{"formula": "Co2Cu2AlGaAs2", "sg": "Pm", "case": "1 + 1 superlattice", "xc": "r²SCAN", "density of states within about 0.4 eV of the Fermi level [states/eV per atom]": 0.410}
{"formula": "TiVO4", "sg": "P-421m", "case": "2 + 2 superlattice", "xc": "GGA-PBEsol", "formation energy [eV/atom]": -2.79}
{"formula": "P2PbSn", "sg": "P2/m, #10", "case": "1/1 SL", "xc": "GGA-PBE", "calculated band gap [eV]": 0.00}
{"formula": "S2Se2SnTa", "sg": "P2/m, #10", "case": "2/2 SL", "xc": "PBE+D3(BJ)", "volume [Å³/atom]": 23.2}
{"formula": "ordered GeS0.25Se0.75", "sg": "Pm, #6", "xc": "HSE06@PBE", "calculated band gap [eV]": 1.32, "experiment": "GeS0.25Se0.75 (alloy, Pnma): band gap = 1.27 eV (nanostructure, diffuse reflectance)"}
{"formula": "Fe2NiPt", "sg": "P4/mmm, #123", "case": "4/4 SL", "xc": "SevenNet-0 (machine-learned potential)", "volume [Å³/atom]": 12.7}
{"formula": "AsPTa", "sg": "P4/mmm, #123", "case": "1/1 SL", "xc": "GGA-PBE", "formation energy [eV/atom]": -0.34}
{"formula": "HfSSe", "case": "atomically thin sheet, bilayer, parallel stacking, S over Se", "xc": "PBE+D3(BJ)", "remark": "doubtful", "electron affinity [eV]": 5.11}
{"formula": "InAlAsSb", "sg": "Pmm2", "xc": "rSCAN", "remark": "doubtful: it includes the strain energy of another functional's geometry", "formation energy [eV/atom]": -0.34}
{"formula": "GaLaPd2Sb", "sg": "P4/nmm, #129", "case": "1/1 SL", "xc": "optB88-vdW", "density of states within about 0.4 eV of the Fermi level [states/eV per atom]": 0.477}
{"formula": "AgBiLi2", "sg": "F-43m, #216", "xc": "PET-OMat-S (machine-learned potential)", "volume [Å³/atom]": 20.1, "experiment": "volume = 19.10 Å³/atom (diffraction)"}
{"formula": "rock-salt NTi", "sg": "Fm-3m, #225", "xc": "MACE-MPA-0 (machine-learned potential)", "formation energy [eV/atom]": -1.78, "experiment": "formation enthalpy = -338.1 kJ/mol (cubic, 298 K)"}
{"formula": "ordered Sc0.5In0.5N", "sg": "P3m1, #156", "case": "1/1 SL", "xc": "GGA-PBE", "remark": "doubtful: it includes the strain energy of another functional's geometry", "formation energy [eV/atom]": -0.80}
{"formula": "BN", "case": "sheet, two layers, turned 180°, N over a hollow", "xc": "HSE", "remark": "doubtful: the step to a band edge, which was taken from another method's bands, may not hold here", "calculated band gap [eV]": 5.45}
{"formula": "CoFe2Mn", "sg": "Pmmm, #47", "xc": "SevenNet-0 (machine-learned potential)", "formation energy [eV/atom]": -0.06}
{"formula": "SnSb2Te4", "case": "sheet, two layers, parallel, Te over Sb", "xc": "LDA", "calculated smallest direct gap [eV]": 0.429}